SrY2B15H2 (I4/mmm, tetragonal) by r²SCAN → rigidity modulus 75 GPa, Young's modulus of elasticity 187 GPa
NbWO4 (Cmmm) by optB86b-vdW → net spin moment 0.00 μB per atom
chalcopyrite MgSiP2 (I-42d) by HSE06 → calculated energy gap 2.00 eV [lab value: band gap = 2.2 eV]
InAlO2 (R-3m, rhombohedral) by r²SCAN (remark: only rough, in a semimetal) → ratio of the second-largest to the largest principal plasma energy 1
TiNb3Te3I5 (Cm), (001) surface by r2SCAN+rVV10 (remark: may be polar) → surface formation energy 0.47 J/m²
GePS (Pnma) by HSE06 → calculated energy gap 1.15 eV
KSnS2 (P63/mmc, hexagonal), wavelength: 633, thickness: 10 by r2SCAN, for the best-conducting or the mean polarisation → Epl of the lowest plasmon mode (best-conducting or average polarization) 1.24 eV, threshold energy for interband transitions to give ε″ = 1 (most conductive or averaged polarisation) 2.18 eV
LuIr3B (Pm-3m) by SCAN → mass per unit volume 17.88 g/cm3, D(EF) 0.39 per eV per atom
Ti6Si2P (P-62m, hexagonal) by r²SCAN → bulk elastic modulus 155 GPa
Re2IrB6 (Cmcm, orthorhombic) by r²SCAN → bulk elastic modulus 341 GPa
RbTeO3 (I4mm, tetragonal), gap: HSE06, wavelength: 589, thickness: 500 by r²SCAN → calculated Kane energy parameter of the lowest vertical band-to-band transition 2.31 eV
NaGeVO5 (P21/c, monoclinic) by r2SCAN+rVV10 → E_f -2.23 eV per atom
La2Be2SiO7 (P21) by HSE06 → net spin moment 0.00 μB per atom
Rb2TlCdGaSe4 (P212121, orthorhombic), temperature: 300 by r²SCAN → lattice thermal conductivity along the c axis at 300 K (BTE, r2SCAN) 0.19 W m-1 K-1
Zr3Nb2Ge3 (P63/mcm), spin-orbit: if heavy by r²SCAN → lowest principal value of ρe-ph at 300 K from r2SCAN with any correction for spin-orbit interaction 32.97 uOhm cm, resistivity anisotropy ρ_max/ρ_min (r2SCAN, with any spin-orbit correction) 3.31, electrical resistivity due to phonon scattering at 77 K in the Ziman approximation, using r2SCAN with any correction for spin-orbit interaction 9.08 uOhm cm, d ln ρe-ph/dT at T = 300 K (r2SCAN, SOC-corrected where applicable) 0.366 % per K, τ_Drude (300 K, r2SCAN, SOC-corrected where applicable) 10.8 fs, bare plasma frequency from the r2SCAN functional, after any correction for spin-orbit effects 2.71 eV
MoO3 (Pmc21, orthorhombic), gap: G0W0 by the Bethe-Salpeter equation (on r2SCAN's bands) → BSE binding energy of the lowest singlet exciton 0.443 eV, first bright exciton energy above S1 0.000 meV, energy spacing from the lowest singlet exciton (S1) to the first nondark one 0.000 meV, first bright exciton's total oscillator strength 0.11 per nm³, first bright exciton's oscillator strength in its most strongly absorbed polarisation 0.3 per nm³